First-principles data

When Sb2SeTe2 (R-3m) is measured, a = 4.178, c = 29.896 Å (rhombohedral tetradymite, 300 K, hexagonal setting, powder XRD). We ran r²SCAN+rVV10 on tetradymite-type Sb2SeTe2 (R-3m) and found that its unit cell dimension a is 4.201 angstrom and its c-axis lattice parameter is 30.39 angstrom.
When Ca2HFBr2 (P-4m2) is calculated with rVV10, the average volume per atom is 20 A^3/atom.
We ran vdW-DF-cx on the (100) surface of Pd6CuZn2 (Fmmm) (4.0 Å film) and found that its DOS near EF (about ±0.2 eV) is 0.761 states/eV per atom.
We ran r²SCAN on a (110) slab of MgZrCo₂ (Fm3̄m) (film 6.5 angstroms in thickness) and found that its mean NN distance is 2.550 angstrom, its vertical distance between the film's topmost and bottommost nuclei is 4.845 angstrom and its closest atom–atom distance is 2.487 angstrom.
When a (101) slab of SrRuGa (P4/nmm) (film 11.3 angstroms in thickness) is calculated with HSEsol, the calculated E_gap is 0.0 eV.
We ran HSE12s on a (101̄0) slab of Cd₃S₂Se (P6₃mc) (film 10.9 angstroms in thickness) and found that its electron affinity (EA) is 4.2 eV.
When a substitutional vanadium impurity at the Ti site in Ti₂MnSe₆ (C2/m) (1 of 6 replaced) is calculated with r²SCAN+rVV10, the unit cell dimension a is 13.50 angstrom, the unit-cell parameter b is 3.525 angstrom, the c-axis lattice parameter is 8.616 angstrom, the average distance from the dopant site to its 6 nearest neighbors is 2.524 angstrom and the change in average atomic volume is -1.032 %.
When a thin film exposing the (001) face of TiNiAl₂ (about 12 Å thick, orientation given in the ordered crystal's axes, with silver in place of the outermost aluminum) is calculated with GGA-PBEsol, the mean NN distance is 2.438 angstrom, the thickness between the outermost atoms is 12.07 angstrom and the minimum distance d_min from a substitution site to any atom in the rest of the slab is 2.570 angstrom.